Computed values

SnBaSb₂ (211) [I4/mcm]
functional: r2SCAN+rVV10
work function: 3.60 eV

SnRh₂La₂ [C2/c]
functional: r²SCAN
formation enthalpy: -0.88 eV/atom

AuCu3-type In₃Y
functional: r²SCAN
magnetic moment per atom: 0.00 μB/atom

AgHgSF [Pmma]
functional: r²SCAN
calculated energy gap: 0.83 eV

ordered InSb₀.₅P₀.₅ [I4̄2d]
functional: r²SCAN
a-axis lattice thermal conductivity at 300 K (r2SCAN, phonon BTE): 14.04 W/m·K
lattice thermal conductivity along the b axis at 300 K (BTE, r2SCAN): 14.04 W/m·K
lattice contribution to the c-axis thermal conductivity at 300 K from Boltzmann transport theory at the r2SCAN level: 13.51 W/m·K
r2SCAN BTE mean free path Λ50 at 50% thermal conductivity accumulation at 300 K: 401.0 nm
isotropic average of the lattice thermal conductivity tensor at 300 K without isotopic disorder (phonon Boltzmann equation, r2SCAN meta-GGA): 13.92 W/m·K
four-phonon scattering fraction for heat-carrying modes at 300 K from the Boltzmann transport equation with r2SCAN: 14.8 %

ZnMg₂N₂ [I4/mmm]
functional: HSE06
κph at 300 K along the most thermally conductive direction, from the BTE at the HSE06 level: 47.76 W/m·K

In₃Zr [I4/mmm]
functional: r²SCAN
magnetic moment per atom: 0.00 μB/atom

BaTeS₃ [Pnma]
functional: AMSET without the carriers' screening of phonons (r2SCAN's bands fitted to HSE06's, with spin-orbit coupling)
polar optical phonon (POP) fraction of intrinsic electron scattering at 600 K: 97 %
thermoelectric power factor (PF) anisotropy ratio, best/worst axis, with electron doping optimised for the best axis (AMSET, T = 600 K): 8.1
n-type PF_max at 600 K (AMSET, best axis): 5.4 μW/(cm K²)
electron conductivity σn at 600 K (10¹⁹ electrons/cm³, AMSET): 3 S/cm
electron mobility at n = 10¹⁹ cm⁻³ and 600 K (AMSET): 2 cm²/Vs

V6MoMn [P4/mmm]
functional: r²SCAN
bulk modulus B0: 147 GPa

SnZnF₄ [P1̄]
functional: HSE06
calculated minimum direct energy gap: 4.11 eV

Zn₂Sm [Imma]
functional: phonons alone in r2SCAN, at 300 K
r2SCAN electron mean free path at 300 K: 2.9 nm

Al₄Ti₈C₃O [P3̄m1]
functional: r²SCAN
formation enthalpy: -0.98 eV/atom

V₂Mn₅Pb₃O₁₆ [P3̄m1]
functional: r2SCAN+U
remark: the magnetic order is undecided
site magnetic moment (max.): 4.07 μ_B
magnetization: 0.68 T
magnetic energy difference ΔE = E_other − EFM (lowest-energy other order): 0.0 meV per magnetic atom

BaY2O4 [Pnma]
functional: HSE06
lattice thermal conductivity κa at 300 K (Boltzmann transport, HSE06 hybrid functional): 3.68 W/m·K
phononic thermal conductivity κph parallel to the crystallographic b axis at 300 K from the BTE at the HSE06 level: 8.13 W/m·K
lattice thermal cond. κ_latt ∥ c (T = 300 K, HSE06, Boltzmann eq.): 3.10 W/m·K
mean free path above which phonons carry half of the heat at 300 K (Boltzmann transport, HSE06): 27.2 nm
average lattice thermal conductivity without isotope scattering at 300 K from the Boltzmann transport equation using HSE06: 4.99 W/m·K
Γ_4ph/Γ_total of heat-carrying modes (300 K, BTE, HSE06): 5.4 %
measured: thermal conductivity = 3.9 W/(m K) (polycrystal, 88% dense, 298 K, laser flash with Neumann-Kopp heat capacity)

ZnCs₄P₂ [R3̄m]
functional: r2SCAN+U
relative weight of four-phonon processes in the scattering of heat-conducting phonons at 300 K (r2SCAN+U Boltzmann transport): 15.0 %

Pd4Zn [R-3m]
functional: r²SCAN
shear modulus G: 58 GPa
E: 155 GPa

CsLiZnO2 [I-4m2]
functional: r2SCAN+rVV10
formation enthalpy: -1.73 eV/atom

Lu₄Ba₃O₉ [R3]
functional: r²SCAN
formation enthalpy: -3.47 eV/atom

Al2CTe [I-42d]
functional: r2SCAN+rVV10
LTC in the direction of easiest heat flow at 300 K from the phonon Boltzmann equation at the r2SCAN level: 22.92 W/m·K

BaRhP [P213], (210) surface
functional: r²SCAN
work function: 3.05 eV

SnAg₃Mg₄ [R3̄m]
functional: Meep, on r2SCAN
dense L/S contrast of the mask: 95.1 %
mask's best-focus shift between two pitches: 20.0 nm

spinel cadmium aluminum oxide
functional: r²SCAN
formation enthalpy: -2.69 eV/atom
measured: formation enthalpy = -1917 kJ/mol (298 K, Kubaschewski's thermochemical tables)

M'-type yttrium orthotantalate
functional: HSE06
calculated energy gap: 5.76 eV
measured: optical gap = 5.1 eV (at an unstated temperature, from absorption and luminescence, on a powder)

Sn₂ZrO₆ [P4₂/mnm]
functional: r²SCAN
mean atomic volume: 12.4 Å^3/atom